Simulation summary

| Compound | Space group | Case | expt. | Functional | Remark | Result |
|---|---|---|---|---|---|---|
| SrMg₅P₄ | No. 164 | - | - | DFT-LDA | - | calculated smallest direct gap 1.897 eV |
| Sn₂PbTe₃ | No. 182 | - | - | DFT-LDA | - | calculated band gap 0.00 eV |
| BiPTe₂Br₂ | No. 6 | - | - | PET-OMat-S+D3(BJ) (machine-learned potential) | - | highest Γ-point phonon frequency of the simulation cell 287.8 cm-1 |
| AlNbO₄ | No. 65 | - | - | DFT-LDA | - | mean atomic volume 10.1 Å^3/atom |
| CuAl₃ | No. 223 | - | - | SCAN | - | mean atomic volume 14.8 Å^3/atom |
| Be₂CdZnTe₂Se₂ | No. 25 | - | - | r2SCAN meta-GGA | - | E_form -0.61 eV per atom |
| TiPdSi | No. 189 | - | - | DFT-LDA | - | mean density of states in a window of roughly ±0.2 eV centred on E_F 0.578 states/eV per atom |
| cubic perovskite BaNbO₃ | - | - | - | PET-OMAD-S (machine-learned potential) | - | compression modulus 178 GPa |
| Na2GeTeO6 | R-3 | on the lattice of Na2TiTeO6 | - | HSE06 hybrid DFT | - | calculated smallest direct gap 1.974 eV |
| GaAl₆Sb₇ | No. 119 | - | - | DFT (PBEsol) | doubtful | static k value 14.0 |
| Ga₃BP₄ | No. 115 | - | - | MS0 | - | E_form -0.30 eV per atom |
| TaW₂Mo | No. 44 | - | - | RPA@r2SCAN | - | E_form -0.08 eV per atom |
| In2PAs | R3m | +3% biaxial strain in the (0001) plane, other dimensions held | - | GFN1-xTB (tight binding) | - | E(ε) − E(0) 19.41 meV atom⁻¹; mean biaxial stress (tension positive) 3.557 GPa |
| LaPbSbO₆ | No. 149 | (11-20)-plane biaxial strain: +2% | - | DFT (PBEsol) | - | softest optical mode frequency at q = 0 (negative if unstable) 91.52 cm-1; average high-frequency dielectric constant 4.519; direction-averaged n(0) 2.126 |
| BaMg₂O₃ | No. 71 | at 4 GPa | - | r2SCAN meta-GGA | - | softest optical mode frequency at q = 0 (negative if unstable) 121.3 cm-1; average high-frequency dielectric constant 3.549; direction-averaged n(0) 1.884 |
| Hf₂RuRh | No. 123 | - | - | HSE06 hybrid DFT | doubtful: it includes the strain energy of another functional's geometry | E_form -0.99 eV per atom |
| MgWS4 | P2/c | - | - | DFT (PBEsol) | - | mean atomic volume 20.0 Å^3/atom |
| MnIrRhSn | No. 47 | - | - | DFT (PBEsol) | not the ground state | density 12.92 g cm⁻³; mean nearest-neighbor separation 2.702 Å; cell parameter a 3.530 Å; unit-cell edge length b 4.092 Å; c lattice constant 4.171 Å; mean Rh-site bond distance (CN = 12) 2.785 Å |
| Ba₂LaTaO₆ | No. 148 | (10-10)-plane biaxial strain: +2.4% | - | MACE-MPA-0 (machine-learned potential) | without LO-TO splitting | highest-frequency Γ mode without LO–TO splitting 722 cm-1 |
| SnGe | No. 12 | at 2 GPa | - | TM | - | mean density of states in a window of roughly ±0.2 eV centred on E_F 0.017 states/eV per atom |
| tetragonal Cu₂CdGeSe₄ | - | -0.8% uniaxial deformation along [100] | unstrained Cu2CdGeSe4 (Pmn21): highest zone-centre phonon 277 cm⁻¹ (powder, 295 K, micro-Raman) | r2SCAN meta-GGA | without LO-TO splitting | highest-frequency Γ mode without LO–TO splitting 264 cm-1 |
| K₂CaCdBi₂ | No. 115 | - | - | PET-OMat-S (machine-learned potential) | without LO-TO splitting | highest-frequency Γ mode without LO–TO splitting 180 cm-1 |
| La₂Al₂SeS₃ | No. 6 | - | - | DFT (PBEsol) | - | effective mass of electrons 0.40 mₑ |
| MoVSe₄ | No. 187 | - | - | vdW-DF-C09 | - | mean atomic volume 20.3 Å^3/atom |